DFT results

a calculation of Ce³⁺'s light (r2SCAN+U ΔSCF and a learned potential's force constants) run on SrCa3Lu8O16 [Pmn21, no. 31], site: Ca1 finished: width of each of Ce³⁺'s two emission bands at 300 K = 227 meV
a calculation of Ce³⁺'s light (PBEsol ΔSCF and a learned potential's force constants) run on Gd3Al4SiO11N [F222], site: Gd4 finished: width of each of Ce³⁺'s two emission bands at 300 K = 278 meV
a calculation of Ce³⁺'s light (r2SCAN+U ΔSCF and a learned potential's force constants) run on BaCaSiO4 [Pnma, no. 62] finished: width of each of Ce³⁺'s two emission bands at 300 K = 282 meV
a calculation of Ce³⁺'s light (r2SCAN+U ΔSCF and a learned potential's force constants) run on Gd3LuMgSi3O13 [P63, no. 173] finished: width of each of Ce³⁺'s two emission bands at 300 K = 272 meV
a calculation of Ce³⁺'s light (r2SCAN+U ΔSCF and a learned potential's force constants) run on LiGd2SiB3O10 [P21, no. 4] finished: width of each of Ce³⁺'s two emission bands at 300 K = 206 meV
a calculation of Ce³⁺'s light (r2SCAN+U ΔSCF and a learned potential's force constants) run on Li2Sr3Al2ON4 [P21/c], site: Sr1 finished: width of each of Ce³⁺'s two emission bands at 300 K = 235 meV
a calculation of Ce³⁺'s light (PBEsol ΔSCF and a learned potential's force constants) run on CaGd2Al4SiO12 [I41/acd, no. 142], site: Ca finished: width of each of Ce³⁺'s two emission bands at 300 K = 240 meV
a calculation of Ce³⁺'s light (r2SCAN+U ΔSCF and a learned potential's force constants) run on SrGd3YSi3O13 [P63, no. 173] finished: width of each of Ce³⁺'s two emission bands at 300 K = 299 meV